Calculated properties

| Crystal | Space group | System | Method | Cell volume per atom [Å³ per atom] | observed |
|---|---|---|---|---|---|
| Mg2Zn3STe4 | R3m | - | PBEsol+D3 | 27.8 | - |
| RbMgCl3 | Pm-3m | +1% biaxial strain in the (110) plane | HSE06 hybrid DFT | 25.7 | unstrained RbMgCl3 (P63/mmc): volume 25.54 Å³/atom (diffraction) |
| tetragonal YNi2Si2 (yttrium nickel silicide) | I4/mmm, tetragonal | - | HSE06 hybrid DFT | 14.8 | volume 14.97 Å³/atom (diffraction) |
| tetragonal Sr-Rh-Zn-Al compound SrRhZnAl2 | I4mm, tetragonal | - | r2SCAN-L | 20.0 | - |
| kesterite Cu2MnGeS4 | - | - | PET-OMat-S (machine-learned potential) | 19.3 | - |
| hexagonal W-Ni compound WNi3 | P63/mmc, hexagonal | - | AM05 | 11.5 | - |
| Cu3Au-type MnPt3 | - | - | HSE06 hybrid DFT | 15.1 | volume 14.80 Å³/atom (diffraction) |
| monoclinic Sr2Sb2O2S3 | C2/m, monoclinic | under biaxial strain of +2.4% in the (001) plane | r2SCAN meta-GGA | 22.8 | - |
| hexagonal NbB4 (niobium boride) | P63/mmc, hexagonal | - | SCAN | 8.7 | - |
| orthorhombic Cu-Au compound Cu2Au | Immm, orthorhombic | - | r2SCAN meta-GGA | 13.6 | - |
| tetragonal Hf-Ti-Au compound HfTiAu2 | P4mm, tetragonal | under biaxial strain of -2.25% in the (001) plane | HSE12 | 17.7 | - |
| tetragonal Ta-Cu-Al compound TaCuAl2 | P4/mmm, tetragonal | - | DFT (PBEsol) | 14.6 | - |